Calculated properties

[rev-vdW-DF2] TiSn2S5Se (P3m1), uniaxial strain ∥ [0001]: +2.25%: volume = 22.6 Å³ per atom
[HSE03] Cu2ScAlO4 (P2/m): calculated band gap = 3.17 eV
[PET-MAD-S 1.6 (machine-learned potential)] Mo6AlGe (Pm-3): shear modulus (Hill average) = 124.8 GPa, Young's modulus (Hill average) = 306.7 GPa, elastic constant C11 = 393.7 GPa, elastic constant C12 = 85.76 GPa, elastic constant C44 = 108.4 GPa, Poisson's ratio (Hill average) = 0.229
[GFN1-xTB (tight binding)] TiSi5N8 (I-4), at a pressure of 3 GPa (remark: doubtful): hole mass (harmonic mean over directions) = 2.740 m_e
[SevenNet-l3i5 (machine-learned potential)] ZnHfO3 (R3c): volume = 11.9 Å³ per atom
[MACE-MPA-0 (machine-learned potential)] Cu4Ag2GaSn (Amm2), -1% equibiaxial strain in (010): energy relative to the unstrained cell = 0.455 meV/atom, mean in-plane stress, positive in tension = -0.487 GPa
[vdW-DF-cx] alpha-Si3N4, +2.4% equibiaxial strain in (0001): calculated smallest direct gap = 4.196 eV [experimental value: unstrained Si3N4 (P31c): optical gap 5.6 eV (powder, diffuse reflectance edge)]
[WC] Cd3SiTe (Pmmm) (remark: doubtful): density of states within about 0.2 eV of the Fermi level = 0.290 states/eV per atom
[DFT-PBEsol] Ba3ZrHf2O9 (P4/mmm) (remark: doubtful): hole mass (harmonic mean over directions) = 1.790 m_e
[DFT-PBEsol] Pb4S3Se (Imma): energy of formation = -0.55 eV per atom
[DFT-PBE] SrGeCrNbO6 (F-43m): energy of formation = -2.19 eV per atom
[GW (G₀W₀@LDA)] WSSe (P-3m1) (remark: doubtful): calculated smallest direct gap = 2.297 eV [experimental value: WSSe (alloy, P63/mmc): optical gap 1.77 eV (1 layer, micro-photoluminescence peak)]
[DFT (LDA)] h-TiAl2, +0.75% equibiaxial strain in (001): volume = 15.3 Å³ per atom [experimental value: unstrained TiAl2 (Cmmm): volume 16.09 Å³/atom (diffraction)]
[MS2] FeVSe2Te2, 2D form, in the unit cell of FeVS2Te2 (remark: doubtful): calculated band gap = 0.00 eV
[DFT (r2SCAN)] ZrCo6Ge6 (P6/mmm), shear strain of +6.75% between the [0001] and [1-100] directions: calculated band gap = 0.00 eV
[DFT-PBEsol] wurtzite BAs, +2.4% equibiaxial strain in (0001) (remark: without LO-TO splitting): top optical phonon = 686 cm⁻¹ [experimental value: unstrained BAs (zinc blende, F-43m): highest zone-centre phonon 698 cm⁻¹ (single crystal, 294 K, Raman spectroscopy)]
[DFT (r2SCAN)] Pd6SnGeSi (P-6): density of states within about 0.2 eV of the Fermi level = 0.207 states/eV per atom
[MACE-MPA-0 (machine-learned potential)] Ta4NbW3C4 (Pm): shear modulus (Hill average) = 114.3 GPa, Young's modulus (Hill average) = 303.4 GPa, Poisson's ratio (Hill average) = 0.327, longitudinal speed of sound in a polycrystal = 5.496 km/s, transverse speed of sound in a polycrystal = 2.784 km/s, elastic Debye temperature = 392.2 K
[mBJ] Na3AsSe3 (P213), +2.4% biaxial strain in the (001) plane (remark: doubtful): mean electron mass = 1.88 electron masses
[DFT (r2SCAN)] BaCaTi2O6 (P4/mmm), uniaxial strain ∥ [110]: +1% (remark: doubtful): hole mass (harmonic mean over directions) = 1.215 m_e
[DFT (LDA)] MgZn4O5 (Cm), -1.2% equibiaxial strain in (100) (remark: doubtful: the differences between the cells may be largely numerical noise or rounding): hole mass (harmonic mean over directions) = 0.545 m_e
[DFT-PBEsol] In2AsF (P4/nmm): volume = 21.7 Å³ per atom
[SevenNet-0 (machine-learned potential)] YAlO3 (R3m): bulk modulus = 169 GPa [experimental value: YAlO3 (Pnma): bulk modulus 192 GPa]
[SevenNet-0 (machine-learned potential)] Ga3AlAs2Bi2 (Cm): lowest optical phonon at the zone centre (negative if imaginary) = 39.59 cm⁻¹
[DFT-PBE] KCo2Se2 (I4/mmm), at 1.5 GPa: volume = 19.5 Å³ per atom
[MACE-MPA-0 (machine-learned potential)] TiZrCrN3 (P3m1): energy of formation = -1.29 eV per atom
[PET-OMat-S+D3(BJ) (machine-learned potential)] Ti2Ni2InP (R3m), in the unit cell of Ti2Ni2AlP: bulk modulus = 198 GPa
[PBE+D3(BJ)] InGa3Se4 (P3m1), uniaxial strain ∥ [11-20]: -1.5%: energy relative to the unstrained cell = 1.454 meV/atom, uniaxial stress, positive in tension = -1.183 GPa
[PBEsol+D3(BJ)] MgCdZn2O4 (Amm2), (001) plane strained biaxially by +2.4%, remaining dimensions unchanged: mean electron mass = 0.16 electron masses
[DFT (LDA)] Al2PAs (R3m): elastic constant C13 = 43.76 GPa, elastic constant C33 = 158.8 GPa, elastic constant C44 = 38.61 GPa
[PBE+U] NaMnHg2F7 (Imma): calculated gap between filled and empty bands at the mesh's k-points, which can be wider than the band gap (0 if under 0.1 eV) = 1.07 eV
[optB88-vdW] TiNbN2 (P-6m2): volume = 10.5 Å³ per atom